Crystal, Symmetry, Functional, Energy of formation [eV/atom], experiment
NaGaTe2, I-42d, r2SCAN+rVV10, -0.69, -
monoclinic Na₂ZnSiS₄, Pc, PBEsol, -0.96, -
tetragonal LiAlGe₂As₄, I-4, r2SCAN+rVV10, -0.30, -
MgAuCd, I4mm, PBEsol, -0.36, -
SrGeP2, I-42d, r²SCAN, -0.68, -
HgTa2S4, R-3m, r²SCAN, -1.02, -
monoclinic K₂(ClF₄)(HF₂), P2₁/c, HSE06, -1.78, -
monoclinic CsAsF₄, P2₁, r²SCAN, -2.58, -
ilmenite-type MgGeO3, R-3, r2SCAN+rVV10, -2.41, MgGeO3 (phase not stated): formation enthalpy -1208.3 kJ/mol (298 K)
Li2TiNiAl4, P4/mmm, PBE, -0.33, -
tetragonal SrPdSi₃, P4/nmm, r²SCAN, -0.45, -
triclinic Ta₂O₅, P-1, r²SCAN, -3.00, "Ta2O5 (phase not stated): formation enthalpy -2060 kJ/mol, or -3.05 eV/atom"
Cr2Se2IBr, Ama2, r2SCAN+rVV10, -0.82, -
tetragonal ordered Na₀.₅Li₀.₅BeF₃, I-42d, r2SCAN+rVV10, -3.33, -
tetragonal CsTi₂OTe₂, P4/mmm, r2SCAN+rVV10, -1.72, -
tetragonal K₂PdBr₄, P4/mmm, r2SCAN+rVV10, -1.32, "formation enthalpy -938.1 kJ/mol (298.15 K, National Bureau of Standards selected thermochemical value)"